Computed values

[r2SCAN] MoWTe4, atomically thin sheet: calculated smallest direct gap = 1.268 eV
[PBEsol] hexagonal Na3Sb (space group P63/mmc), +2.4% biaxial strain in the (11-20) plane, other dimensions held: energy relative to the unstrained cell = 3.276 meV/atom, mean in-plane stress, positive in tension = 1.087 GPa
[RPBE] high tridymite (silicon(IV) oxide): lowest optical phonon at the zone centre (negative if imaginary) = -113.7 cm⁻¹
[MACE-MPA-0 (machine-learned potential)] Ta3TiVC5 (space group I4mm): shear modulus (Hill average) = 214.3 GPa, Young's modulus (Hill average) = 528.8 GPa, elastic constant C11 = 610.7 GPa, elastic constant C12 = 241.9 GPa, elastic constant C13 = 146.4 GPa, elastic constant C33 = 690.9 GPa
[PBE+D3(BJ)] WNbSe3Te (space group P3m1), -3% (0001) biaxial strain: density of states within about 0.2 eV of the Fermi level = 0.911 states/eV per atom, energy relative to the unstrained cell = 20.91 meV/atom, mean in-plane stress, positive in tension = -4.265 GPa
[r2SCAN] PbSrTi2O6 (space group P4mm): volume = 12.1 Å³/atom
[PBE0] zinc-blende aluminium antimonide: calculated band gap = 2.40 eV; vs expt.: band gap = 1.6 eV
[PBEsol] Ti2NbSi6 (space group C222), -0.75% axial strain in the [010] direction: density of states within about 0.2 eV of the Fermi level = 0.306 states/eV per atom
[PBE+U] CsKCrF5 (space group Cmcm): formation energy = -3.04 eV/atom
[PBEsol] PtGe2Te3 (space group Immm): formation energy = -0.10 eV/atom
[PBEsol] In3TlSb2Bi2 (space group Cm): density = 6.824 g/cm³, mean distance to the nearest neighbour = 2.855 Å, lattice constant a = 15.58 Å, lattice constant b = 4.705 Å, lattice constant c = 8.158 Å, β of the conventional cell = 100.0 °
[PBE] Al3NP2 (space group P3m1), same cell size and shape as Ga3NP2: lowest optical phonon at the zone centre (negative if imaginary) = 97.40 cm⁻¹
[MACE-MPA-0 (machine-learned potential)] Pt2Ti2GeSi (space group Pmn21), -0.5% axial strain in the [010] direction: volume = 15.4 Å³/atom
[PBE] CuCoNb2 (space group P4/mmm): density of states within about 0.2 eV of the Fermi level = 0.739 states/eV per atom, mean Fermi velocity = 3.608 10⁵ m/s, spin polarisation near the Fermi level = 7.41 %, largest spin moment on one atom = 1.360 μB
[r2SCAN] Fe5Co2 (space group Fmmm), +2.4% biaxial strain in the (001) plane: net magnetic moment = 2.43 μB/atom
[HSE06@PBE] MoSeTe, atomically thin sheet, in-plane εxx = εyy = -1.2%: calculated band gap = 1.82 eV